Within CAM-B3LYP, cubic CaLa$_{2}$O$_{4}$ (calcium lanthanum oxide) in Fd$\bar{3}$m, cubic is found to have a lowest ω$_{opt}$(Γ) (< 0 if imaginary) of 52.20 1/cm. Within DFT (PBEsol), Fe2Pt2Ni3 in Cmmm (+0.5% uniaxial strain along [100]) is found to have an electronic DOS in a window of about ±0.2 eV centered on the Fermi energy of 1.138 states/eV per atom, a spin polarization near the Fermi level of -52.83 %, a maximum local spin moment of 2.625 μB, an energy relative to the unstrained structure of 0.126 meV atom⁻¹ and a σ (uniaxial, tension positive) of 1.188 GPa. monoclinic Zn$_{2}$MoO$_{4}$ (zinc molybdenum oxide) in C2/c, monoclinic (+2.4% strain applied along the [010] axis) was studied in GLLB-SC, where its calculated direct band gap equals 1.299 eV. tetragonal Fe-Pd compound FePd$_{8}$ in I4/mmm, tetragonal (ferromagnetic (101) sheets with alternating magnetization) was studied in r2SCAN meta-GGA, where its density equals 11.37 g/cm3 and its mean nearest-neighbor separation equals 2.714 Å. NaMnAsO4 in I-4 was studied in DFT-LDA, where its magnetic moment equals 0.71 μB per atom. Within r2SCAN meta-GGA, PtPdNi2SiGe3 in Pm (-1.6% uniaxial strain along [001]) is found to have a cell length a of 5.533 Å, a b lattice parameter of 3.536 Å, a lattice parameter c of 5.888 Å, a density of 9.585 g/cm3, a mean nearest-neighbor separation of 2.366 Å and a minimum first-shell coordination distance d$_{min}$ of Ge of 2.318 Å. Within PBEsol+SOC, tetragonal Co-Ni-Cd compound CoNi$_{2}$Cd in P4/mmm, tetragonal is found to have a magnetic moment of 0.66 μB per atom. Within r2SCAN-L, tetragonal Zr$_{2}$Ti$_{2}$BiSb (zirconium titanium bismuth antimonide) in I4mm, tetragonal is found to have an electronic DOS in a window of about ±0.2 eV centered on the Fermi energy of 0.683 states/eV per atom. Within vdW-DF-C09, In6N4PAs in P3m1 (at 4 GPa) is found to have an atomic volume of 18.5 Å^3/atom. Within r2SCAN meta-GGA, trigonal TaMoSi$_{2}$C$_{4}$ in P3m1, trigonal is found to have an electronic DOS in a window of about ±0.2 eV centered on the Fermi energy of 0.397 states/eV per atom, a shear modulus (VRH average) of 93.85 GPa, a Young's modulus (Voigt–Reuss–Hill average) of 245.8 GPa, an elastic stiffness coefficient c$_{11}$ of 385.9 GPa, an elastic stiffness coefficient c$_{12}$ of 131.7 GPa and an elastic stiffness coefficient c$_{13}$ of 125.8 GPa. Within PET-OMAD-S+D3(BJ) (machine-learned potential), triclinic BiSbS$_{4}$ in P1, triclinic (P1 configuration, 60% heteroatomic pairs) is found to have a formation energy per atom of -0.43 eV/atom. Within SCAN+rVV10, orthorhombic Zr$_{3}$TiSe$_{4}$ (zirconium titanium selenide) in Fdd2, orthorhombic (-2.4% equibiaxial strain in (100)) is found to have an electronic DOS in a window of about ±0.4 eV centered on the Fermi energy of 0.469 states/eV per atom. trigonal Au-Ag-Ni-In compound Au$_{3}$Ag$_{4}$Ni$_{2}$In$_{3}$ in P3m1, trigonal was studied in SevenNet-l3i5 (machine-learned potential), where its formation energy per atom equals 0.06 eV/atom. Within PBEsol+D3(BJ), trigonal Ca$_{2}$Al$_{2}$Te$_{5}$ (calcium aluminum telluride) in P$\bar{3}$m1, trigonal is found to have a calculated direct band gap of 0.403 eV. trigonal Sr$_{3}$Fe$_{2}$PbO$_{9}$ (strontium iron lead oxide) in P$\bar{3}$m1, trigonal was studied in r2SCAN meta-GGA, where its formation energy per atom equals -2.12 eV/atom. orthorhombic Si$_{3}$C$_{2}$Ge in C222, orthorhombic (at 9 gigapascals) was studied in r2SCAN meta-GGA, where its electronic DOS in a window of about ±0.4 eV centered on the Fermi energy equals 0.083 states/eV per atom. monoclinic C$_{18}$H$_{16}$O$_{2}$ in P2$_{1}$/c, monoclinic was studied in HSE06+D3(BJ), where its calculated direct band gap equals 3.569 eV. Within r2SCAN meta-GGA, V6TeSe in P3 (at 3 GPa) is found to have an atomic volume of 13.6 Å^3/atom. Within DFT-LDA, tetragonal V-Pd-Au compound V$_{2}$PdAu in P4/mmm, tetragonal is found to have an elastic stiffness coefficient c$_{13}$ of 173.3 GPa, an elastic stiffness coefficient c$_{33}$ of 330.2 GPa, an elastic stiffness coefficient c$_{44}$ of 135.5 GPa, a Hill-averaged Poisson ratio of 0.311, a v$_{L}$ (polycrystal) of 5.485 km s⁻¹ and a transverse sound velocity v$_{t}$ of the polycrystalline aggregate of 2.871 km s⁻¹. orthorhombic K$_{4}$F$_{3}$Br in Pmmm, orthorhombic was studied in HSE06 hybrid DFT, where its calculated band gap equals 5.83 eV. In4GeP2Te in I-42m was studied in HSE06 hybrid DFT, where its calculated direct band gap equals 0.579 eV and its directionally averaged hole effective mass (harmonic mean) equals 0.110 mₑ. Within SG4, tetragonal TiSi (titanium monosilicide) in P4/mmm, tetragonal is found to have an electronic DOS in a window of about ±0.2 eV centered on the Fermi energy of 0.544 states/eV per atom. Within DFT (PBEsol), hexagonal Ni-Cu-In-Sn compound Ni$_{2}$Cu$_{2}$InSn in P$\bar{6}$m2, hexagonal is found to have a formation energy per atom of -0.07 eV/atom. In experiments on AgSbS2 (C2/c), the volume is 23.17 Å³/atom (diffraction). Within r2SCAN meta-GGA, α-AgSbS2 in C2/c is found to have an atomic volume of 24.2 Å^3/atom. hexagonal BaPdO$_{3}$ (barium palladium oxide) in P6$_{3}$mc, hexagonal was studied in DFT (PBEsol), where its shear modulus (VRH average) equals 28.30 GPa, its Young's modulus (Voigt–Reuss–Hill average) equals 74.81 GPa, its elastic stiffness coefficient c$_{11}$ equals 120.3 GPa, its elastic stiffness coefficient c$_{12}$ equals 43.30 GPa and its elastic stiffness coefficient c$_{13}$ equals 28.46 GPa. Within r2SCAN+rVV10, monoclinic Ca-Ni-Al compound Ca$_{4}$Ni$_{4}$Al in C2/m, monoclinic (remark: doubtful) is found to have an electronic DOS in a window of about ±0.2 eV centered on the Fermi energy of 0.484 states/eV per atom. Within M06-2X, Tl2NbO3F in I4mm (-1.5% uniaxial strain along [100], other dimensions held) is found to have a calculated band gap of 5.84 eV. Within r2SCAN meta-GGA, Cr3Al2B2 in Cmmm (+2% biaxial strain in the (001) plane) (remark: not the ground state) is found to have an electronic DOS in a window of about ±0.2 eV centered on the Fermi energy of 0.375 states/eV per atom, a spin polarization near the Fermi level of -55.28 %, a maximum local spin moment of 2.687 μB, an energy relative to the unstrained structure of 10.38 meV atom⁻¹ and a ⟨σ$_{∥}$⟩ (tension positive) of 7.616 GPa. Within r2SCAN meta-GGA, monoclinic MnRh$_{2}$TeO$_{8}$ in P2/m, monoclinic is found to have a formation energy per atom of -1.26 eV/atom. Within AM05, orthorhombic Zr$_{2}$BAs in Cmcm, orthorhombic is found to have an electronic DOS in a window of about ±0.2 eV centered on the Fermi energy of 0.400 states/eV per atom. Within TASK, orthorhombic BeZn$_{3}$SeTe$_{3}$ in Amm2, orthorhombic is found to have an electron effective mass m* of 0.20 mₑ. orthorhombic Co-Pt-Cu compound CoPt$_{2}$Cu$_{3}$ in Pmmm, orthorhombic (+1% equibiaxial strain in (001)) was studied in DFT (PBEsol) (remark: doubtful), where its magnetocrystalline anisotropy energy (MAE, easy axis positive) equals 0.023 meV atom⁻¹ and its uniaxial magnetocrystalline anisotropy constant K$_{u}$ (positive for easy axis) equals 0.288 MJ/m³.